PET-OMat-S (machine-learned potential) predicts that ordered Sn₀.₂₅Ge₀.₇₅ (space group C2/m, no. 12) has an atomic volume of 27 A^3/atom.
PET-OMat-S (machine-learned potential) predicts that ZnPtF₆ (space group R3̄, no. 148) (under uniaxial strain of +0.5% in the [112̄0] direction) has an atomic volume of 13 A^3/atom. As measured, unstrained ZnPtF6 (R-3) has a volume of 12.37 Å³/atom (diffraction).
SevenNet-l3i5+D3(BJ) (machine-learned potential) predicts that YTaBr₇Cl (space group P1, no. 1) has an atomic volume of 32 A^3/atom.
GFN1-xTB (tight binding) predicts that ordered InP₀.₅As₀.₅ (space group Pmm2, no. 25) has an atomic volume of 27 A^3/atom.
HSE06@PBE gives Sn8S3Se3Te2 (space group Pm) (-3% uniaxial strain along [100]) a calculated direct band gap of 0.800 eV.
WC gives LiBiPb₂O₆ (space group P4/mmm, no. 123) (remark: doubtful: it includes the strain energy of another functional's geometry) an E_form of -0.8 eV per atom.
r²SCAN+rVV10+SOC predicts that SnGe4Si7 (space group Cm) (remark: doubtful: it includes the strain energy of another functional's geometry) has an E_form of 0.1 eV per atom.
DFT (PBE) predicts that Co₃NiTi₂ (space group Amm2, no. 38) (lattice parameters set to Co₃NiIn₂ values) has a net magnetic moment μ of 0.4 μB per atom.
SevenNet-l3i5+D3(BJ) (machine-learned potential) predicts that ordered AlTe₀.₂₅Se₀.₅S₀.₂₅ (space group P3m1, no. 156) has a lowest optical phonon frequency at Γ (imaginary shown as negative) of 18.29 cm⁻¹.
DFT (PBEsol) gives MnCoNi (space group P3m1, no. 156) a N(E) within ~0.2 eV of EF of 1.537 states/eV per atom, a mean Fermi speed of 2.561 10⁵ m/s, a spin polarization P close to the Fermi level of 3.43 % and a maximum site-projected spin moment of 0.759 Bohr magnetons.
rSCAN predicts that CdHf₅ (space group P6̄2m, no. 189) (remark: doubtful: it includes the strain energy of another functional's geometry) has an E_form of 0.0 eV per atom.
PBE+U predicts that VCr₂GaO₆ (space group C2, no. 5) has a maximum site-projected spin moment of 2.950 Bohr magnetons.
PET-MAD-S 1.6 (machine-learned potential) predicts that ordered Lu₂In₂Al₀.₅Ga₀.₅N₅ (space group Pm, no. 6) has a polycrystalline shear modulus in the Voigt-Reuss-Hill approximation of 95.75 GPa, an E_Hill of 246.8 GPa, a Voigt-Reuss-Hill Poisson ratio ν_VRH of 0.289, a polycrystalline longitudinal sound velocity of 5.784 km s⁻¹, a polycrystalline transverse sound velocity of 3.152 km s⁻¹ and a Debye temperature from elastic wave velocities of 456.9 K.
MACE-MPA-0 (machine-learned potential) predicts that TiMoPt₃Co₃ (space group P4̄m2, no. 115) has a second-order elastic constant C44 of 133.8 GPa, a Voigt-Reuss-Hill Poisson ratio ν_VRH of 0.294, a polycrystalline longitudinal sound velocity of 5.384 km s⁻¹, a polycrystalline transverse sound velocity of 2.909 km s⁻¹ and a Debye temperature from elastic wave velocities of 403.2 K.
DFT (PBE) gives CaMnAsBr (space group Pmm2, no. 25) (remark: not the ground state) a net magnetic moment μ of 1.2 μB per atom.
HSE06@PBE predicts that Cs2CdTe2O6 (space group R-3m) has a calculated band gap of 4.8 eV.
DFT (PBE) gives Sb₄Ga₃BN₈ (space group Pm, no. 6) a CBM effective mass of 0.72 m_0.
DFT (PBEsol) gives ordered Hg₀.₅Zn₀.₅O (space group P3m1, no. 156) (remark: without LO-TO splitting) an ω_max(Γ) of 560 cm⁻¹.
DFT (PBE) predicts that Ir₆Pt (space group R3̄m, no. 166) (under uniaxial strain of -0.5% in the [0001] direction) has a calculated band gap of 0.0 eV.
HSE06@PBE predicts that Li₅PS₄Cl₂ (space group Amm2, no. 38) ((001)-plane biaxial strain: -0.5%) has a calculated direct band gap of 4.003 eV.
DFT (PBE) gives 2H delafossite silver indium oxide (ε_biax = -3% in the (0001) plane, all other strains zero) a lowest optical phonon frequency at Γ (imaginary shown as negative) of 18.03 cm⁻¹.
DFT (PBEsol) gives wurtzite CdS (space group P63mc) a directional harmonic mean hole mass ⟨1/mh*⟩⁻¹ of 0.319 m_0. In experiments on it, the hole mass is 0.8 m_e (300 K).
PET-OMAD-S (machine-learned potential) predicts that Cu₂ZnTiS₄ (space group I4̄2m, no. 121) has an atomic volume of 18 A^3/atom.
DFT (PBEsol) predicts that Na₂NiF₆ (space group Fm3̄m, no. 225) has an E_form of -2.2 eV per atom.
r²SCAN0 gives Pb₃ZrTi₂O₉ (space group P4mm, no. 99) (under uniaxial strain of +3% in the [110] direction) a calculated direct band gap of 4.814 eV.
DFT (PBEsol) gives RuCoNi2Si8 (space group Cm) (+1% uniaxial strain along [100]) a lattice parameter a of 12.88 Å, a b of 3.791 Å, a lattice parameter c of 6.632 Å, a ρ of 5.226 g/cm³, an average nearest-neighbor distance of 2.319 Å and a minimum first-shell distance around Co of 2.294 Å.
DFT (PBEsol) gives β-germanium nitride (space group P6₃/m, no. 176) (under uniaxial strain of +2.4% in the [11̄00] direction) a uniaxial stress (tension positive) of 5.140 GPa.
PW91 predicts that BaFe₂HfO₆ (space group P4/mmm, no. 123) (remark: doubtful: it includes the strain energy of another functional's geometry) has an E_form of -2.0 eV per atom.
WC gives NaTlZn₂F₆ (space group Pmm2, no. 25) an E_form of -2.2 eV per atom.
DFT-LDA predicts that cubic SrTiO3 (space group Pm-3m) (remark: without LO-TO splitting) has an ω_max(Γ) of 559 cm⁻¹. As measured, it has a highest zone-centre phonon of 546 cm⁻¹ (cubic perovskite, earlier experimental reports).
MS2 gives TaPtS2Se2 (space group P-3m1) (-0.5% biaxial strain in the (0001) plane) a N(E) within ~0.2 eV of EF of 0.313 states/eV per atom.
rVV10 predicts that Sn₂BiTaO₆ (space group Pmm2, no. 25) has a CBM effective mass of 0.59 m_0.